Computed values

PBE0 gives LaIr2 (Fd-3m, #227) a lattice constant a of 7.672 Å. When it is measured, a = 7.686 Å (C15 Cu2Mg type). BLYP gives columbite-type CaNb2O6 a lattice constant a of 15.189 Å, a cell length b of 6.037 Å and a unit cell dimension c of 5.282 Å. In experiments on CaNb2O6 (Pbcn), a = 14.981, b = 5.749, c = 5.224 Å (powder, X-ray diffraction, on the paper's own axes). PBE0 gives Ag2GeS3 (Cmc21) a lattice constant a of 11.948 Å, a cell length b of 7.067 Å and a unit cell dimension c of 6.441 Å. Experimentally, Ag2GeS3 (Cmc21) has a = 11.788, b = 7.075, c = 6.343 Å (300 K, synchrotron powder XRD, on the paper's own axes). r2SCAN+D3 predicts that L12 FePd3 has a lattice constant a of 3.840 Å. In the lab, it shows a = 3.84 Å (L1_2 (AuCu3 type)). revTPSS predicts that scheelite-type BaMoO4 has a lattice constant a of 5.626 Å and a unit cell dimension c of 12.772 Å. In experiments on it, a = 5.58, c = 12.821 Å (scheelite). SCAN predicts that lawsonite (CaAl2Si2O7(OH)2·H2O) (Cmcm, #63) has a lattice constant a of 5.805 Å, a cell length b of 8.803 Å and a unit cell dimension c of 13.102 Å. Experiment gives it a = 5.847, b = 8.79, c = 13.128 Å (295 K, diffraction, on the paper's own axes). DFT (PBEsol) predicts that monoclinic GaTe has a lattice constant a of 17.331 Å, a cell length b of 4.087 Å, a unit cell dimension c of 10.438 Å and a beta of 104.11 degrees. Experiment gives GaTe (C2/m) a = 17.404, b = 4.077, c = 10.456 Å (on the paper's own axes). revPBE predicts that Mg2Cu (Fddd, #70) has a lattice constant a of 5.327 Å, a cell length b of 9.133 Å and a unit cell dimension c of 18.495 Å. In the lab, it shows a = 5.284, b = 9.07, c = 18.25 Å (diffraction, on the paper's own axes). DFT (PBEsol) gives rocksalt NaF (Fm-3m, #225) a lattice constant a of 4.636 Å. Experiment gives it a = 4.61 Å (rocksalt). LAK gives Ni2TiAl (Fm-3m, #225) a lattice constant a of 5.927 Å. Experimentally, Ni2TiAl (Fm-3m) has a = 5.87 Å. OFR2 gives CoP2 (P21/c, #14) a lattice constant a of 5.513 Å, a cell length b of 5.515 Å, a unit cell dimension c of 5.583 Å and a beta of 114.29 degrees. Experimentally, it has a = 5.55, b = 5.54, c = 5.61 Å (powder, on the paper's own axes). HSE06+D3 gives NaYbS2 (R-3m) a lattice constant a of 3.860 Å and a unit cell dimension c of 19.218 Å. Experimentally, it has a = 3.901, c = 19.736 Å (293 K, diffraction).